Compound; Symmetry; Case; Functional; Mean atomic volume [Å³/atom]; observed
La2MoO6; P21; no spin; r²SCAN; 12.4; La2MoO6 (I-42m): volume 14.85 Å³/atom (diffraction)
YScO2(O2); P2/m; -; r²SCAN; 11.7; -
Cl4 Cu2 F1 K1; #2; -; r²SCAN; 23.1; -
Ga4Si; P3m1; -; r²SCAN; 21.6; -
Ag1 Sb1 Se1; #164; -; r²SCAN+rVV10; 25.1; -
Ge1 O6 Zr2; #13; -; r²SCAN; 10.8; -
Cu1 O6 Pt2 Sc1; #2; -; r²SCAN; 11.2; -
Mn1 Ni2 V5; #115; -; r²SCAN; 12.4; -
La2Ge2VN5; P-1; -; r²SCAN; 15.9; -
B1 Cr6; #47; -; r²SCAN; 11.7; -
Zr2As2Te; P4/nmm; -; r²SCAN+rVV10; 22.4; -
MgPd5P4; Pmm2; -; r²SCAN+rVV10; 15.6; -
Bi3 Hf1 Pb1 Pt4 Y3; #111; -; r²SCAN; 24.4; -
ScRh3O6; P2/c; no spin; r²SCAN; 10.8; -
Pt2 Sb3 V1; #8; -; r²SCAN+rVV10; 21.0; -
Ag2 Ba1 Mn1 O6; #12; -; r²SCAN; 15.1; -
Sn2WO4; P42/mcm; -; r²SCAN+rVV10; 17.5; -
Cu1 Mn4; #139; -; r²SCAN; 14.0; -
Ga5Ge2; Aem2; no spin; r²SCAN; 23.9; -
Ca1 Mn3 O12 Tc4; #204; -; r²SCAN+U; 11.1; -
N16 Ti3 V4 Zn9; #81; -; r²SCAN; 11.6; -
AlV2O4; I41/amd; -; r²SCAN+U; 10.1; AlV2O4 (Fd-3m): volume 9.82 Å³/atom (diffraction)
Co1 F7 Mo1; #4; -; r²SCAN+U+rVV10; 12.4; -
Hg3 K2 Sn2; #166; -; r²SCAN+rVV10; 34.1; -